First-principles data

[r2SCAN+U] lithium chromium titanate (LiCrTiO4) (space group #74): computed lowest direct bandgap = 2.41 eV
[r2SCAN+U] Ba2 Gd1 O6 U1 (space group #225): D_calc = 7.44 g/cm³
[r2SCAN+rVV10] Cs2HgSnPo4 (space group I-42m): modulus of rigidity (G) = 8.2 GPa, Young's modulus E = 21.3 GPa
[G₀W₀@HSE06] As1 Cl3 Sr3 (space group #221): min. Eg^dir (G0W0, HSE06 start) = 3.68 eV, excess of the smallest direct quasiparticle bandgap over the fundamental one in one-shot GW from HSE06 = 0.00 eV
[r2SCAN+rVV10] rhombohedral chromium(III) chloride (space group #148): D_calc = 2.98 g/cm³, energy relative to the most stable decomposition products = -302 meV/atom, E_coh = 3.51 eV atom⁻¹ [measured: CrCl3 (phase not stated): density = 2.95 g/cm³ (X-ray), cohesive energy = 3.19 eV per atom (heats of formation)]
[DFT (r2SCAN)] yttrium oxyiodide (YOI) (space group #129): formation enthalpy = -3.01 eV atom⁻¹
[DFT (PBE)] cubic Laves phase YCo2 (space group #227): net spin moment = 0.62 Bohr magnetons per atom [measured: YCo2 (amorphous): saturation moment per atom = 1.07 μB (per Co atom, extrapolated to 0 K)]
[r2SCAN0] Cl6 Lu1 Y1 (space group #5): net spin moment = 0.00 Bohr magnetons per atom
[r2SCAN+U] Li3 Mn3 O8 Rb2 (space group #22): formation enthalpy = -1.65 eV atom⁻¹
[DFT (r2SCAN)] Mg3 Ru1 Tb2 (space group #123) (remark: 4f moments left out): net spin moment = 0.00 Bohr magnetons per atom
[DFT (r2SCAN)] Cu3 Zr5 (space group #193): D_calc = 7.13 g/cm³, energy relative to the most stable decomposition products = 95 meV/atom, E_coh = 5.06 eV atom⁻¹, Fermi-level density of states = 1.14 per eV per atom
[DFT (r2SCAN)] K1 Li1 Pt1 (space group #194): V/N = 24.7 Å³ per atom
[DFT (r2SCAN)] Co1 Mg1 Mn3 Ni3 (space group #99): formation enthalpy = -0.22 eV atom⁻¹
[DFT (r2SCAN)] As1 P2 Y4 (space group #15): computed band gap Eg = 0.00 eV
[r2SCAN+rVV10] Lu1 Rb1 S2 (space group #194): formation enthalpy = -2.13 eV atom⁻¹
[r2SCAN+rVV10] rubidium hexafluorosilicate (Rb2SiF6) (space group #225): D_calc = 3.64 g/cm³, E_coh = 4.77 eV atom⁻¹ [measured: density = 3.332 g/cm³]
[r2SCAN+rVV10] O2-lithium cobalt oxide (space group #186): net spin moment = 0.00 Bohr magnetons per atom
[an optimally tuned hybrid (PBE-based)] Hf2As4O13F2 (space group C2): SR exact-exchange weight from optimal tuning = 31.9 %, spread Ω of the Wannier function used in the optimal tuning = 1.75 Å²
[DFT (r2SCAN)] CsMoP2Se7 (space group C2): D_calc = 4.09 g/cm³, energy relative to the most stable decomposition products = 72 meV/atom, E_coh = 3.26 eV atom⁻¹
[DFT (PBE)] Ag1 F4 Mn1 (space group #2): largest site-resolved magnetic moment = 3.18 μ_B, magnetization = 0.50 T, lowest energy among non-FM spin configurations, referenced to FM = 8 meV per magnetic atom
[r2SCAN+U] Cr2 F6 K1 (space group #15): formation enthalpy = -2.95 eV atom⁻¹
[DFT (r2SCAN)] Tl3TaS4 (space group I-42d): formation enthalpy = -0.81 eV atom⁻¹
[DFT (r2SCAN)] Rh4As3Te5 (space group R3): V/N = 20.7 Å³ per atom
[hybrid DFT (HSE06)] barium zincate (BaZnO2) (space group #154): V/N = 16.8 Å³ per atom [measured: volume = 17.00 Å³/atom (diffraction)]
[DFT (PBE)] Fe3 Ge1 Mn3 P2 (space group #189): largest site-resolved magnetic moment = 2.88 μ_B, magnetization = 0.32 T, magnitude of the spin polarization at the Fermi level = 6 %, lowest energy among non-FM spin configurations, referenced to FM = -7 meV per magnetic atom
[DFT (r2SCAN)] Bi(BF4)F2 (space group P4/nmm): Bi s character of the valence band edge = 28 %
[r2SCAN+rVV10] wurtzite cadmium sulfide (space group #186): computed lowest direct bandgap = 1.61 eV [measured: band gap = 2.42 eV (bulk)]
[DFT (r2SCAN)] Be2 Co1 V1 (space group #139): net spin moment = 0.00 Bohr magnetons per atom
[r2SCAN0] Fr2KYCl6 (space group Fm-3m): computed band gap Eg = 7.41 eV
[DFT (r2SCAN)] Co3 Sn2 Zr2 (space group #115) (remark: the magnetic order is undecided): largest site-resolved magnetic moment = 1.48 μ_B, magnetization = 0.00 T, magnitude of the spin polarization at the Fermi level = 0.0 %, lowest energy among non-FM spin configurations, referenced to FM = -1 meV per magnetic atom
[DFT (r2SCAN)] Al2 La1 Mg1 (space group #141): formation enthalpy = -0.38 eV atom⁻¹
[DFT (r2SCAN)] O3 Pa1 (space group #166): D_calc = 11.19 g/cm³